ErAgS2 in I41md by r2SCAN -> cell volume per atom 21.5 Å³ per atom
Zr4Ir4Si3Ge in Pm, -3% uniaxial strain along [100] by PBEsol -> cell volume per atom 15.7 Å³ per atom
MgCdZn2S4 in I-42m, +2.25% biaxial strain in the (001) plane by HSE06 -> cell volume per atom 22.3 Å³ per atom
TiCo2As2 in P-3m1, +1% uniaxial strain along [1-100] by MACE-MPA-0 (machine-learned potential) -> cell volume per atom 15.0 Å³ per atom
K2PdH3Cl in Amm2 by PET-MAD-S 1.6 (machine-learned potential) -> cell volume per atom 19.2 Å³ per atom
SrBi2O4 in C2/m, at 3 GPa by PET-OMAD-S+D3(BJ) (machine-learned potential) -> cell volume per atom 15.6 Å³ per atom
Ta2Nb2VC5 in R3m, -0.75% biaxial strain in the (0001) plane by PBEsol -> cell volume per atom 10.5 Å³ per atom
CdI3 in C2 by PBEsol -> cell volume per atom 42.8 Å³ per atom
Pb2WTiO6 in C2/m by PBEsol -> cell volume per atom 12.4 Å³ per atom
In3Ga4Sb6As in Cm by PET-OMat-S (machine-learned potential) -> cell volume per atom 31.7 Å³ per atom
CoPb2 in C2/m by r2SCAN (remark: doubtful) -> cell volume per atom 22.7 Å³ per atom
LiZnBN2 in I-4m2 by PBEsol -> cell volume per atom 11.9 Å³ per atom
Ga7As6Sb in R3m, +1% biaxial strain in the (0001) plane by BEEF-vdW -> cell volume per atom 25.5 Å³ per atom
Co3Ni2AgIn2 in R3m by PBEsol -> cell volume per atom 13.5 Å³ per atom
Cd2AuZn3 in R-3m by PBEsol -> cell volume per atom 16.8 Å³ per atom
Nb7Ni in R-3m, -1% uniaxial strain along [11-20] by r2SCAN -> cell volume per atom 17.1 Å³ per atom
Mn13Fe3 in Amm2, +2.4% biaxial strain in the (100) plane by SevenNet-0 (machine-learned potential) -> cell volume per atom 10.8 Å³ per atom
V4Mo3Mn in P4/mmm by SevenNet-0 (machine-learned potential) -> cell volume per atom 13.8 Å³ per atom
RaSrCaFeSe6 in F-43m by PBEsol -> cell volume per atom 26.0 Å³ per atom
Rb3VTe4 in I-43m by PET-OMAD-S (machine-learned potential) -> cell volume per atom 40.4 Å³ per atom
L12 Pt3Sn in Pm-3m, -2% uniaxial strain along [111] by PET-OMAD-S (machine-learned potential) -> cell volume per atom 16.0 Å³ per atom [experiment: unstrained Pt3Sn (Pm-3m): volume 16.00 Å³/atom (diffraction)]
MoSi2-type Cr2Al, +1.5% uniaxial strain along [001] by r2SCAN+rVV10 -> cell volume per atom 12.3 Å³ per atom
Zr3IrCoNiAl3 in P-62m by PBEsol -> cell volume per atom 16.0 Å³ per atom
C26H10N4 in P-1, at 4 GPa by r2SCAN+D3(BJ) -> cell volume per atom 9.0 Å³ per atom [experiment: C26H10N4 (P-1) at ambient pressure: volume 12.45 Å³/atom (100 K, diffraction)]